Calculated properties

Calculations on AlSiCN (P3m1) (-1.6% uniaxial strain along [11-20]) with LDA yield a calculated minimum vertical band gap of 4.386 eV.
Calculations on ordered YAl$_{0.5}$In$_{0.5}$I$_{4}$ (P-1) with evGW@r2SCAN yield a calculated minimum vertical band gap of 2.550 eV.
With B1WC, we obtain for calcium monoaluminate (CaAl$_{2}$O$_{4}$) (P2$_{1}$/m) a calculated minimum vertical band gap of 6.654 eV.
With rev-vdW-DF2, we obtain for GaSSi (R-3m) a calculated minimum vertical band gap of 0.773 eV.
Calculations on ordered Cd$_{0.5}$Hg$_{0.5}$S$_{0.5}$Te$_{0.5}$ (Cm) (sheared by +2.4% between the [010] and [001] axes) with HSE06 yield a calculated minimum vertical band gap of 0.636 eV, a total energy per atom referenced to zero strain of 0.978 meV per atom and a stress in shear of 0.432 GPa.
With HSE06@PBE, we obtain for BeLiP (P4/nmm) (-0.75% [001] uniaxial strain) a calculated minimum vertical band gap of 2.312 eV.
Calculations on K2AuAs (No. 63) with evGW0@r2SCAN yield a calculated minimum vertical band gap of 1.846 eV.
With HSE03, we obtain for fluorite-type SrCl2 (Fm-3m) a calculated minimum vertical band gap of 6.568 eV. Experiment gives it a band gap of 7.5 eV (Cl K and L2).
Calculations on beta-moly disilicide (P6$_{2}$22) (+2.4% (10-10) biaxial strain, out-of-plane dimension fixed) with BEEF-vdW (remark: doubtful: the gap is so narrow that the bands may be crossed or inverted) yield a calculated minimum vertical band gap of 0.520 eV.
With PBEsol, we obtain for CLaN$_{2}$O$_{2}$Y (P3m1) (at 15 GPa) a calculated minimum vertical band gap of 4.045 eV.
Calculations on ordered AuBr$_{0.5}$I$_{0.5}$ (P-42$_{1}$m) with HSE06+D3(BJ) (remark: doubtful: it relaxed to a cell whose proportions differ from the given one's by over 8%) yield a calculated minimum vertical band gap of 2.700 eV, a hole effective mass m$_{h}$* harmonically averaged over directions of 0.506 m_e, a G$_{H}$ of 6.61 GPa, a Hill-averaged Young's modulus of 17.82 GPa, a C$_{11}$ of 24.94 GPa and a C$_{12}$ of 14.54 GPa.
With revPBE0, we obtain for Al$_{2}$InN$_{3}$ (Imm2) (+1.2% isotropic strain within the (001) plane) a calculated minimum vertical band gap of 3.700 eV.